First-principles data

monoclinic Sn2Ni3CoY4 [Cm, No. 8], -0.5% biaxial strain in the (010) plane by DFT-HSE06 -> volume 20 Å³/atom
tetragonal In3AuSb2Te2 [P-4m2, No. 115] by SCAN+rVV10 -> volume 33 Å³/atom
tetragonal Al3Cu8CoTi4 [P4/mmm, No. 123], at 16 GPa by DFT-r2SCAN -> volume 12 Å³/atom
orthorhombic BiCuO2 [Pma2, No. 28] by DFT (LDA) -> volume 16 Å³/atom
Ba3Sr3Pb2SbGe3 [C2] by DFT-PBEsol -> volume 33 Å³/atom
tetragonal AuIr2Zr [P4/mmm, No. 123], +2% uniaxial strain along [001] by DFT-r2SCAN -> volume 16 Å³/atom
monoclinic tetrathiafulvalene (C6H4S4), +1.5% biaxial strain in the (001) plane by HSE06+D3(BJ) -> volume 14 Å³/atom [experiment: unstrained C6H4S4 (P21/c): volume 13.85 Å³/atom (98 K, diffraction)]
monoclinic Hg3Pb2Se2Te3 [C2/m, No. 12] by PET-OMat-S (machine-learned potential) -> volume 31 Å³/atom
monoclinic Al3InSTe5 [Cm, No. 8], at 1.5 GPa by r2SCAN+rVV10 -> volume 28 Å³/atom
trigonal Al2Au3PdZr2 [P3m1, No. 156] by DFT-r2SCAN -> volume 18 Å³/atom
rhombohedral CoIr2Zr4 [R-3m, No. 166], at 16 GPa by CHGNet 0.3.0 (machine-learned potential) -> volume 18 Å³/atom
Ta8Co2AlGa [P422] by DFT-r2SCAN -> volume 16 Å³/atom
monoclinic NbMn2Te4 [C2/m, No. 12] by DFT-r2SCAN -> volume 26 Å³/atom
orthorhombic Pt4Mg2B [Cmmm, No. 65] by DFT-HSE06 -> volume 15 Å³/atom
trigonal HgZnMg4As4 [P3m1, No. 156] by PET-MAD-S 1.6+D3(BJ) (machine-learned potential) -> volume 20 Å³/atom
triclinic UBa2Na2O2S4 [P-1, No. 2], +1.2% uniaxial strain along [001] by DFT-PBEsol -> volume 23 Å³/atom [experiment: unstrained UBa2Na2O2S4 (P-1): volume 22.92 Å³/atom (100 K, diffraction)]